DFT results

Fe2AlB2 MAB phase, (001) in-plane biaxial strain of +1.6%
functional: DFT (PBEsol)
density of states within about 0.2 eV of the Fermi energy: 0.479 states/eV per atom
spin polarization near E_F: -12.90 %
largest single-site spin moment (m_max): 1.283 μB
lab value: unstrained Fe2AlB2 (orthorhombic Fe2AlB2 type, Cmmm): ordered moment 1.4 μB (for Fe, neutron powder diffraction)

ordered In0.25Ga0.75Sb in P3m1
functional: PET-OMat-S (machine-learned potential)
modulus of rigidity (Hill average): 22.93 GPa
aggregate Young's modulus Y (VRH): 57.89 GPa
c11: 72.26 GPa
c12: 28.17 GPa
c13: 19.59 GPa
c33: 86.42 GPa

HfZrGeSiO8 in I-4
functional: DFT (PBE)
volume per atom: 10.3 Å3/atom

Nd2CoO4 in Fmmm
functional: DFT (PBEsol)
remark: not the ground state
volume per atom: 12.1 Å3/atom

tin antimonide (SnSb) in P6/mmm
functional: PET-OMat-S (machine-learned potential)
remark: without LO-TO splitting
highest-frequency Γ mode without LO–TO splitting: 111 cm-1

V2WHf2C5 in R-3m
functional: DFT (PBEsol)
formation energy: -0.58 eV atom⁻¹

GaAlBN3 in P3m1, under 12 GPa pressure
functional: hybrid DFT (HSE06)
computed band gap: 4.11 eV

Sc2AlIn3N6 in C2/m
functional: DFT (r2SCAN)
hole effective mass (harmonic mean over directions): 0.495 mₑ

ordered MoSe0.5S1.5, isolated sheet
functional: GFN1-xTB (tight binding)
effective mass of electrons: 0.55 mₑ

barium calcium tungstate (Ba2CaWO6) in I4/m, (110) in-plane biaxial strain of -3%
functional: DFT-LDA
computed band gap: 2.70 eV
lab value: unstrained Ba2CaWO6 (I4/m): optical gap 3.6 eV (at room temperature, from the onset of optical absorption)

CdZnO2 in P3m1, -2.25% biaxial strain in the (0001) plane
functional: DFT (PBEsol)
volume per atom: 13.6 Å3/atom

strontium iron tungstate (Sr2FeWO6) in P21/c
functional: PBE+U
largest single-site spin moment (m_max): 3.740 μB
lab value: ordered moment 3.86 μB (for Fe, 10 K, neutron powder diffraction)

MnP-type nickel germanide
functional: DFT (PBEsol)
ρ: 8.320 g/cm3
⟨d_NN⟩: 2.323 Å
lattice constant a: 5.323 Å
b lattice parameter: 3.429 Å
cell length c: 5.745 Å
mean distance d_avg of the 8 nearest atoms from the Ge site: 2.510 Å
lab value: a = 5.381, b = 3.428, c = 5.811 Å (on the paper's own axes)

BaSrHfTiO6 in F-43m, -1.5% biaxial strain in the (001) plane
functional: MACE-MPA-0 (machine-learned potential)
volume per atom: 13.3 Å3/atom

WSSe, isolated sheet
functional: HSE06@PBE
computed band gap: 2.17 eV

SnSO5 in Pnma
functional: DFT (r2SCAN)
computed band gap: 1.53 eV

LuAlNb2O8 in Cm
functional: MACE-MPA-0 (machine-learned potential)
bulk elastic modulus: 146 GPa

ordered NbSe0.5Te1.5 in P3m1
functional: optB88-vdW
volume per atom: 27.2 Å3/atom

ordered Cd0.75Zn0.25S in P-43m, keeping the Cd3ZnSe4 lattice
functional: SevenNet-0 (machine-learned potential)
modulus of rigidity (Hill average): 16.41 GPa
aggregate Young's modulus Y (VRH): 40.48 GPa
c11: 40.46 GPa
c12: 17.74 GPa
c44: 20.99 GPa
Poisson's ratio (Hill): 0.234

NiSi2 in Fm-3m
functional: vdW-DF-C09
volume per atom: 13.3 Å3/atom
lab value: volume 13.17 Å³/atom (diffraction)

TaWRe2P4 in Amm2
functional: revTPSS
density of states within about 0.2 eV of the Fermi energy: 0.489 states/eV per atom

ordered WSn0.2Si1.8 in Fmm2
functional: PET-OMat-S (machine-learned potential)
softest optical mode frequency at q = 0 (negative if unstable): 81.76 cm-1

cinnabar-type HgSe in P3221
functional: hybrid DFT (HSE06)
computed band gap: 1.06 eV
lab value: HgSe (F-43m): band gap 0.0 eV (zero-gap material)

Sc3BSn in Pm-3m, -1% strain applied along the [111] axis
functional: DFT (PBEsol)
energy relative to the unstrained structure: 1.010 meV atom⁻¹
longitudinal stress in uniaxial tension (+) or compression (−): -1.555 GPa